First-principles data

- laurite (RuS2), at 3 GPa: PBEsol (remark: without LO-TO splitting) highest Γ-point phonon frequency 447 cm-1
- tetragonal Al2 Cu4 Sc1 Zn1 in P4/mmm: MACE-MPA-0 (machine-learned potential) B0 105 GPa
- tetragonal Co1 Ta3 W2 in P4/mmm, on the lattice of Ta3W2Mo: r2SCAN (remark: without LO-TO splitting) highest Γ-point phonon frequency 200 cm-1
- rhombohedral Se1 Zn1 in R3m: r2SCAN minimum optical phonon frequency ω_min at the Γ point (imaginary modes negative) 38.02 cm-1, relative permittivity εr (electronic contribution, averaged over directions) 6.319, direction-averaged n(0) 2.514 [measured: Se1 Zn1 (F-43m): electronic permittivity = 5.9, refractive index = 2.4462 (polycrystal, at 2000 nm, 293 K)]
- LiScAuAl in F-43m: PBEsol minimum optical phonon frequency ω_min at the Γ point (imaginary modes negative) 176.2 cm-1
- rhombohedral La4 Sc1 in R-3m: rMS-RPBEl volume per atom 34 Å3/atom
- triclinic B3 K1 S5 in P1, +1.2% uniaxial strain along [010]: HSE06 (remark: doubtful: two programs disagree under PBEsol) c-axis lattice parameter 6.349 Å
- LuRu2B2 in I4/mmm: SevenNet-l3i5 (machine-learned potential) (remark: doubtful: this method may have relaxed the cell to another structure than the given one) G_Hill 80.30 GPa, Hill-averaged Young's modulus 211.7 GPa, elastic constant C11 265.2 GPa, elastic constant C12 175.7 GPa, elastic constant C13 139.2 GPa, elastic constant C33 309.7 GPa
- tetragonal Ge2 Ta1 in I4/mmm: PBEsol formation energy from the elements -0.3 eV per atom
- trigonal Al3 As1 Ga1 N3 in P3m1, -1.6% biaxial strain in the (0001) plane: PBEsol (remark: doubtful) total energy per atom referenced to zero strain 4.873 meV atom⁻¹
- rhombohedral Cu3 Ni4 in R3, on the lattice of Pt4Cu3: PBEsol total magnetic moment per atom 0.3 Bohr magnetons per atom
- Ti2CuIn in P4/mmm, on the lattice of Ti2PdIn: HISS (remark: doubtful) total magnetic moment per atom 0.6 Bohr magnetons per atom
- ScNi5 in F-43m, -0.8% biaxial strain in the (111) plane: r2SCAN minimum optical phonon frequency ω_min at the Γ point (imaginary modes negative) 105.2 cm-1
- tetragonal Au2 Sr1 Zn2 in I4/mmm: PBEsol (remark: without LO-TO splitting) highest Γ-point phonon frequency 158 cm-1
- InSbS3 in Cmc21: rVV10 calculated minimum direct band gap 1.127 eV
- trigonal Be1 Mg7 Se8 in P3m1: r2SCAN κl,avg (300 K) 13.89 W/m-K, 300 K lattice thermal conductivity (LTC) transverse to the c axis 13.50 W/m-K, c-axis component of the lattice thermal conductivity tensor at 300 K 14.69 W/m-K, mean κ_lat of the monoisotopic crystal at T = 300 K 14.90 W/m-K